When ordered Sn0.5Ge0.5 [I-4m2] is calculated with DFT-PBEsol, the cell length a is 5.450 Å, the cell length c is 3.042 Å, the density ρ is 7.034 g/cm³ and the mean nearest-neighbor separation is 2.829 Å.
We ran DFT (LDA) on ordered W0.5Mo0.5S0.5Se1.5 [P3m1] and found that its theoretical energy band gap is 0.7 eV.
When B2 CuZn is calculated with DFT (LDA), the elastic stiffness constant C44 is 105.2 GPa and the Poisson's ratio from the Hill-averaged bulk and shear moduli is 0.380. Experiment gives it a C44 of 82.4 GPa (single crystal) and a Poisson's ratio of 0.356 (298 K, adiabatic, Hill average of single-crystal elastic constants, ultrasonic).
When PdCoOSe [R3m] (uniaxially strained by -0.75% along [0001]) is calculated with CHGNet 0.3.0 (machine-learned potential), the energy difference ΔE with respect to the unstrained lattice is 0.396 meV atom⁻¹ and the σ (uniaxial, tension positive) is -1.134 GPa.
When intermetallic ScVMo2 [P2/m] (+3% equibiaxial strain in (010), other strain components zero) is calculated with PET-MAD-S 1.6 (machine-learned potential), the lowest optical-branch frequency at the BZ center (negative for an imaginary mode) is 121.9 1/cm.
When intermetallic IrAl6 [I4/mmm] is calculated with DFT-PBEsol, the density ρ is 5.379 g/cm³, the mean nearest-neighbor separation is 2.732 Å, the cell length a is 2.845 Å, the cell length c is 27.01 Å and the average distance from the Ir site to its 8 nearest neighbors is 2.582 Å.
When ordered Sn0.5Ge0.25Si0.25O2 [I-4] is calculated with DFT-PBEsol (remark: without LO-TO splitting), the highest-frequency Γ mode without LO–TO splitting is 847 1/cm.
When a 2D sheet of SnTaS2Te2 is calculated with DFT-PBE, the density of states within about 0.2 eV of the Fermi energy is 0.349 states/eV per atom.
When ordered GaTe0.5Se0.5 [P-3m1] (+1% isotropic strain within the (0001) plane) is calculated with GLLB-SC, the theoretical direct band gap is 0.734 eV. Measurements on GaTe0.5Se0.5 (alloy, monoclinic, C2/m) find a band gap of 1.8 eV (nanostructure, photoluminescence).
We ran DFT-PBEsol on Ni4N (nickel nitride) [P-43m] (+1% isotropic strain within the (001) plane) and found that its volume per atom is 10 Å^3/atom.
We ran DFT-PBE on LaZnPO [P4/nmm] (+1% equibiaxial strain in (100), other strain components zero) (remark: without LO-TO splitting) and found that its highest-frequency Γ mode without LO–TO splitting is 430 1/cm.
We ran DFT (LDA) on ScIn2AlO6 (scandium indium aluminum oxide) [R3] and found that its electron band mass is 0.34 m₀.
We ran HSE06@PBE on BaHgO2 (barium mercury oxide) [R-3m] (+2.4% [1-100] uniaxial strain, lateral dimensions fixed) and found that its theoretical energy band gap is 3.8 eV.
We ran GFN1-xTB (tight binding) on ordered Sn0.375Si0.625 [R3m] and found that its volume per atom is 26 Å^3/atom.
We ran PET-OMat-S (machine-learned potential) on GeSi2O6 [C2] (+0.5% isotropic strain within the (001) plane) and found that its volume per atom is 14 Å^3/atom.
We ran PET-MAD-S 1.6 (machine-learned potential) on CdCu3S4 (cadmium copper sulfide) [P3m1] and found that its bulk modulus B is 79 GPa.
When KLaHf2S6 (potassium lanthanum hafnium sulfide) [P4/mmm] is calculated with revPBE, the volume per atom is 25 Å^3/atom.
When RbBr (rubidium bromide) [Fm-3m] (keeping the RbI lattice) is calculated with AM05, the orientationally averaged effective hole mass (harmonic average) is 2.167 m₀.
We ran MACE-MPA-0 (machine-learned potential) on FeCoB2 (iron cobalt boride) [Pmn2_1] (+2.4% shear, axes [001] and [100]) and found that its energy difference ΔE with respect to the unstrained lattice is 2.949 meV atom⁻¹ and its shear stress is 5.097 GPa.
When Hg4GeS6 [Cc] (-0.75% isotropic strain within the (001) plane) is calculated with HSE06@PBE, the theoretical energy band gap is 1.1 eV.
When Mg2CdPI2Cl [P4/mmm] (uniaxially strained by +2% along [001]) is calculated with PET-OMAD-S (machine-learned potential), the energy difference ΔE with respect to the unstrained lattice is 2.519 meV atom⁻¹ and the σ (uniaxial, tension positive) is 1.474 GPa.
We ran PBE+U on Co2Te3O9 [P63/m] and found that its volume per atom is 16 Å^3/atom.
When PbSnF4 (lead tin fluoride) [C222_1] (+2% isotropic strain within the (010) plane) is calculated with DFT-r2SCAN, the distance from Sn to its farthest first-shell neighbor is 2.301 Å and the relative change in the (010) interplanar spacing is -0.317 %.
We ran DFT-PBE on intermetallic AgCo [R-3m] (remark: doubtful: it includes the strain energy of another functional's geometry) and found that its ΔEf is 0.5 eV per atom.
We ran DFT-PBE on TiSnSi8C10 [R3m] (remark: doubtful: it includes the strain energy of another functional's geometry) and found that its ΔEf is -0.1 eV per atom.
We ran PET-OMat-S (machine-learned potential) on intermetallic Mn2Co [Fmmm] and found that its ΔEf is 0.1 eV per atom.
When ordered Sn0.5GeSi1.5N4 [C2] (+1% isotropic strain within the (001) plane) is calculated with DFT-PBEsol (remark: doubtful), the orientationally averaged effective hole mass (harmonic average) is 1.387 m₀.
When intermetallic Li2SrGa2 [I4/mmm] (+1% isotropic strain within the (001) plane) is calculated with SCAN, the density of states within about 0.2 eV of the Fermi energy is 0.295 states/eV per atom, the energy difference ΔE with respect to the unstrained lattice is 0.630 meV atom⁻¹ and the mean biaxial stress (tension positive) is 0.595 GPa.
We ran DFT-PBEsol on MgCd3Zn3Se7 [R3m] (+4.5% biaxial strain in the (0001) plane, other dimensions held) and found that its theoretical energy band gap is 0.6 eV.
When YFe2B2 (yttrium iron boride) [I4/mmm] is calculated with LDA (VWN), the theoretical energy band gap is 0.0 eV.
When intermetallic HgIn [R-3m] (+1.2% isotropic strain within the (0001) plane) is calculated with DFT-PBEsol, the lowest optical-branch frequency at the BZ center (negative for an imaginary mode) is 65.19 1/cm.
When Mn3SnN [R-3m] (+1.5% biaxial strain in the (0001) plane, other dimensions held) is calculated with PET-OMat-S (machine-learned potential) (remark: doubtful), the energy difference ΔE with respect to the unstrained lattice is 3.439 meV atom⁻¹ and the mean biaxial stress (tension positive) is 2.832 GPa.